DFT results

W2N (ditungsten nitride) (P4_2/mnm, #136), on the lattice of Ti2N; DFT (PBEsol); density of states within about 0.2 eV of the Fermi level 0.568 states/eV per atom
Fe3PtNi4 (Pmmm, #47); SCAN; density of states within about 0.2 eV of the Fermi level 0.643 states/eV per atom; spin polarisation near the Fermi level -52.59 %; largest spin moment on one atom 3.140 μB
Mg6BiSbN (F-43m), +2% biaxial strain in the (001) plane; DFT (PBEsol); density of states within about 0.2 eV of the Fermi level 0.367 states/eV per atom; energy relative to the unstrained cell 1.583 meV/atom; mean in-plane stress, positive in tension 0.695 GPa
hcp niobium metal (P6_3/mmc, #194); HISS; density of states within about 0.2 eV of the Fermi level 1.023 states/eV per atom; mean Fermi velocity 5.768 10⁵ m/s; energy relative to the bcc structure 313.1 meV/atom
Mn8Ge (I4/mmm); r2SCAN+rVV10; density of states within about 0.2 eV of the Fermi level 1.075 states/eV per atom
PdNiGe2 (P2_1/m, #11), at 6 GPa; HSE06 hybrid DFT; density of states within about 0.2 eV of the Fermi level 0.256 states/eV per atom
BaRu2Ge2 (Fddd, #70), at 1.5 GPa; r2SCAN meta-GGA; density of states within about 0.2 eV of the Fermi level 0.267 states/eV per atom
HfN (P63/mmc), -2.25% uniaxial strain along [0001]; HSE06 hybrid DFT; density of states within about 0.2 eV of the Fermi level 0.186 states/eV per atom; energy relative to the unstrained cell 10.68 meV/atom; uniaxial stress, positive in tension -13.39 GPa
NbMn3Te4 (P-43m, #215); LDA+SOC; density of states within about 0.2 eV of the Fermi level 1.128 states/eV per atom; largest spin moment on one atom 3.530 μB; largest orbital moment on one atom, in size 0.059 μB
TaAsSe (P4/nmm, #129); DFT (PBEsol); density of states within about 0.2 eV of the Fermi level 0.715 states/eV per atom
Ag3Ni (P4/mmm, #123); LDA+SOC; density of states within about 0.2 eV of the Fermi level 0.592 states/eV per atom
Zr2O (P-3m1, #164), on the lattice of Ti2O; r2SCAN meta-GGA; density of states within about 0.2 eV of the Fermi level 0.427 states/eV per atom; mean Fermi velocity 4.278 10⁵ m/s
Ag2CuAl (P4/mmm, #123), on the lattice of Ni2CuAl; DFT-LDA; density of states within about 0.2 eV of the Fermi level 0.244 states/eV per atom; mean Fermi velocity 11.81 10⁵ m/s
ScGe2 (scandium digermanide) (Cmcm, #63), +3.38% shear strain between [100] and [001]; HISS; density of states within about 0.2 eV of the Fermi level 0.307 states/eV per atom; energy relative to the unstrained cell 5.712 meV/atom; shear stress 3.033 GPa
NbC (P-6m2); DFT (PBEsol); density of states within about 0.2 eV of the Fermi level 0.812 states/eV per atom; mean Fermi velocity 3.681 10⁵ m/s; shear modulus (Hill average) 105.4 GPa; Young's modulus (Hill average) 281.7 GPa; energy relative to the rocksalt structure 429.2 meV/atom; Poisson's ratio (Hill average) 0.337; vs experimental value: NbC (Fm-3m): shear modulus 182 GPa, Young's modulus 580 GPa, Poisson's ratio 0.229
SnSbO4 (I-4m2), on the lattice of SnBiO4; DFT (PBEsol); density of states within about 0.2 eV of the Fermi level 0.219 states/eV per atom
Fe3Ge (Pm-3m); WC; density of states within about 0.2 eV of the Fermi level 0.768 states/eV per atom; mean Fermi velocity 2.352 10⁵ m/s; spin polarisation near the Fermi level -61.11 %; largest spin moment on one atom 2.110 μB; vs experimental value: ordered moment 2.2 μB (for Fe, by magnetisation measurements)
1T-NbTe2 (P-3m1); DFT-LDA; density of states within about 0.2 eV of the Fermi level 0.639 states/eV per atom; mean Fermi velocity 4.630 10⁵ m/s
Ta3W2Ru3 (Imm2, #44); DFT (PBEsol); density of states within about 0.2 eV of the Fermi level 0.977 states/eV per atom
Ge3SiC6 (R3m, #160); revTPSS; density of states within about 0.2 eV of the Fermi level 0.137 states/eV per atom
La2FeIr4Pb3 (P-4m2); mBEEF; density of states within about 0.2 eV of the Fermi level 0.735 states/eV per atom; spin polarisation near the Fermi level -31.16 %; largest spin moment on one atom 3.119 μB
Ba2CoO2Cl2 (I4/mmm, #139), on the lattice of Sr2CoO2Cl2; rev-vdW-DF2; density of states within about 0.2 eV of the Fermi level 0.438 states/eV per atom; spin polarisation near the Fermi level -79.36 %; largest spin moment on one atom 1.967 μB
Pt4CuZn3 (I4/mmm, #139), +1.5% biaxial strain in the (110) plane; r2SCAN meta-GGA; density of states within about 0.2 eV of the Fermi level 0.266 states/eV per atom; energy relative to the unstrained cell 6.281 meV/atom; mean in-plane stress, positive in tension 4.668 GPa
Hf5RhRu4 (P4/mmm, #123); r2SCAN meta-GGA; density of states within about 0.2 eV of the Fermi level 0.316 states/eV per atom